Calculated properties

[a learned potential, at 300 K with vibrations, on a structure that the potential relaxed and DFT didn't] T′-phase La2CuO4: mean atomic volume at T = 300 K from a machine-learned force field with lattice vibrations = 14.32 A^3/atom [measured: La2CuO4 (Cmce): volume 13.58 Å³/atom (diffraction)]